## AlMn3V2 (P4/mmm, No. 123)
PET-OMat-S (machine-learned potential) results
elastic constant C44: 85.29 GPa
Poisson's ratio (Hill average): 0.227
longitudinal speed of sound in a polycrystal: 6.425 km/s
transverse speed of sound in a polycrystal: 3.818 km/s
elastic Debye temperature: 546.7 K

## lanthanum zinc titanate (R-3, No. 148)
PBEsol results
volume: 12.1 Å³/atom
experimental value: La2ZnTiO6 (P21/c): volume 12.33 Å³/atom (diffraction)

## O4PbSi (Cmmm, No. 65), on the lattice of SnSiO4
r2SCAN results
calculated band gap: 1.65 eV

## KAg2Cu3P2 (R-3m)
PET-OMAD-S (machine-learned potential) results
lowest optical phonon at the zone centre (negative if imaginary): 39.53 cm⁻¹

## Cu2MnSe4Si (I-42m, No. 121)
PBEsol results
remark: without LO-TO splitting
highest zone-center phonon frequency: 390 cm-1

## RhAuNi2Ge2 (P4mm)
PBEsol results
density of states within about 0.4 eV of the Fermi level: 0.254 states/eV per atom
highest zone-centre vibration of the computed cell: 308.7 cm⁻¹

## AsCu3SSe3 (R3m, No. 160), at 4 GPa
r2SCAN results
density of states within about 0.2 eV of the Fermi level: 0.294 states/eV per atom

## Ti4ZnPd (Cmmm)
LDA results
remark: doubtful: it includes the strain energy of another functional's geometry
formation energy: -0.30 eV/atom

## AlPdRhZn (P4mm, No. 99), +3% uniaxial strain along [110]
HSE06 results
volume: 13.8 Å³/atom

## SSe3SnTi (P3m1, No. 156)
rVV10 results
remark: without LO-TO splitting
highest zone-center phonon frequency: 313 cm-1

## LuO3Y (Pnma, No. 62), +1.5% biaxial strain in the (001) plane
r2SCAN results
volume: 13.7 Å³/atom

## CdMg2S5Zn2 (I-4m2, No. 119)
r2SCAN results
volume: 21.9 Å³/atom